First-principles data

Within DFT (PBE), rhombohedral Sb₂Ta₃ [R-3m] is found to have a mean atomic volume of 21.5 Å³ per atom.
Within DFT (PBE), cubic B₆Co₂₁Ti₂ [Fm-3m] is found to have a magnetic moment per atom of 0.67 μB per atom.
trigonal I₆MoV [P-31m] was studied in RPBE (remark: doubtful: it includes the strain energy of another functional's geometry), where its formation enthalpy equals -0.36 eV/atom.
Within WC, tetragonal ClNi₂P [P-4m2] (biaxial ε∥ = +3%, (001) plane) is found to have a strain energy of 10.14 meV per atom and a mean in-plane stress (negative in compression) of 3.490 GPa.
rhombohedral Al₇As₄Sb₃ [R3m] was studied in revTPSS, where its calculated Eg^dir equals 0.745 eV.
Within WC, Ba3ZrTi2O9 [P4/mmm] is found to have a calculated energy band gap of 1.76 eV.
monoclinic CdO₆V₂ [C2/m] (in the ZnV₂O₆ lattice) was studied in DFT (PBE), where its hole eff. mass (directional harmonic avg.) equals 2.151 m_0.
Measurements on O2Sn (P42/mnm) find a volume of 11.91 Å³/atom (diffraction). Within rigid-ion Morse (force field), hexagonal O₂Sn [P6₂22] is found to have a mean atomic volume of 24.0 Å³ per atom.
Within DFT (PBEsol), orthorhombic SeV [Cmcm] (under +2.25% shear between [010] and [001]) is found to have a highest spin magnetic moment among all atomic sites of 2.009 Bohr magnetons, a strain energy of 2.996 meV per atom and a shear stress τ of 2.542 GPa.
When unstrained Ba2N2Zn (I4/mmm) is measured, the volume is 22.51 Å³/atom (diffraction). Within DFT (PBEsol), tetragonal Ba₂N₂Zn [I4/mmm] (biaxial ε∥ = -3%, (100) plane) is found to have a mean atomic volume of 21.0 Å³ per atom.
Within DFT (PBEsol), tetragonal InMoS₈SnY [I-4m2] (pressure: 3 GPa) (remark: doubtful) is found to have a density of states N(E) averaged over approximately EF ± 0.4 eV of 0.164 states/eV per atom.
Within WC, rhombohedral AsCu₅ [R32] is found to have a density of states at the Fermi level of 0.340 states/eV per atom.
tetragonal Ni₂O₄Zn [I4₁/a] was studied in DFT-LDA, where its calculated energy band gap equals 0.00 eV.
Within DFT (r2SCAN), trigonal C₄Mo₃Ta₃ [P3m1] is found to have a density of states N(E) averaged over approximately EF ± 0.4 eV of 0.450 states/eV per atom.
Within GFN1-xTB (tight binding), monoclinic MoSSe [Cm] (remark: doubtful: it relaxed to a cell whose proportions differ from the given one's by over 8%) is found to have a mean atomic volume of 19.0 Å³ per atom.
In2NP [P-6m2] was studied in r2SCAN+D3(BJ) (remark: doubtful), where its density of states N(E) averaged over approximately EF ± 0.2 eV equals 0.111 states/eV per atom.
Experiment gives C (diamond, Fd-3m) a smallest direct gap of 7.3 eV (298 K). Within DFT (PBEsol), C [Ia-3] is found to have a calculated Eg^dir of 2.283 eV.
Within PBE+D3+SOC, Zn2SSe [P3m1] is found to have a calculated Eg^dir of 1.365 eV.
orthorhombic Co₂FeSn₃ [Cmmm] was studied in DFT (PBE), where its magnetic moment per atom equals 0.29 μB per atom.
Within DFT (r2SCAN), monoclinic GeSi₅W₃ [Cm] (+1.5% [010] uniaxial strain) (remark: doubtful) is found to have a density of states N(E) averaged over approximately EF ± 0.2 eV of 0.077 states/eV per atom.
ferroelectric LiNbO₃ [R3c] (+2.4% [0001] uniaxial strain) was studied in PET-MAD-S 1.6+D3(BJ) (machine-learned potential), where its strain energy equals 3.673 meV per atom and its uniaxial stress (tension positive) equals 4.725 GPa.
Within DFT (PBE), trigonal FeMnTe₂ [P-3m1] is found to have a magnetic moment per atom of 1.24 μB per atom.
ZnGeS2 [P4mm] (on the lattice of ZnSnS2) was studied in DFT-LDA (remark: doubtful), where its density of states N(E) averaged over approximately EF ± 0.2 eV equals 0.195 states/eV per atom.
Within PW91, orthorhombic BiSbW [Pmn2₁] is found to have a formation enthalpy of 0.56 eV/atom.